Computed values

Compound, Space group, Case, Functional, Remark, Result, expt.
LaLuSeS, "Cm, #8", -, DFT (PBEsol), -, average volume per atom 23 A^3/atom, -
CsLiMnTe2, I-4m2, -1.6% biaxial strain in the (001) plane, HSEsol, not the ground state, average volume per atom 31 A^3/atom, -
tetragonal silver gallium sulfide, -, -4.5% (001) biaxial strain, DFT (r2SCAN), -, lattice parameter along the a axis 5.497 Å; c-axis length 11.07 Å; mass density 4.798 g/cm³; mean nearest-neighbour distance 2.335 Å; min. S–1NN distance 2.278 Å; maximum first-shell bond length around sulfur 2.505 Å, "unstrained AgGaS2 (chalcopyrite, I-42d): a = 5.755, c = 10.28 Å (298 K), density = 4.72 g/cm³ (X-ray)"
Li2BaP2, I4/mmm, -, DFT (r2SCAN), -, average volume per atom 20 A^3/atom, -
Ti2S, "P6_3/mmc, #194", -, DFT (r2SCAN), -, average volume per atom 16 A^3/atom, Ti2S (Pnnm): volume = 14.72 Å³/atom (diffraction)
beta-bismuth tetratitanate, -, "ε_[010] = +0.5%, uniaxial", PET-OMAD-S (machine-learned potential), -, lowest zone-center optical phonon frequency (negative if imaginary) -32.98 cm-1, -
NaIrS2, "P-3m1, #164", -, PET-MAD-S 1.6 (machine-learned potential), -, lowest zone-center optical phonon frequency (negative if imaginary) 141.9 cm-1, -
KAsS2, "P-3m1, #164", -, BEEF-vdW, -, formation energy per atom -0.6 eV per atom, -
Co2SiGe2, P-3m1, on the lattice of Co2GaGe2, DFT (r2SCAN), -, D(E) averaged from about 0.2 eV below to about 0.2 eV above EF 0.493 states/eV per atom, -
In2HfZn3, "P4/mmm, #123", -, PET-OMAD-S (machine-learned potential), without LO-TO splitting, highest phonon wavenumber at q = 0 (without LO–TO splitting) 146 cm-1, -
Ti6GaSi, "P-6m2, #187", -, LDA (VWN), -, D(E) averaged from about 0.2 eV below to about 0.2 eV above EF 0.779 states/eV per atom, -
RuIr3, "Pmmm, #47", -, DFT (r2SCAN), -, mass density 20.07 g/cm³; mean nearest-neighbour distance 2.689 Å; lattice parameter along the a axis 2.704 Å; length of lattice vector b 3.829 Å; c-axis length 5.417 Å; shortest Ru–X distance (X any atom) 2.699 Å, -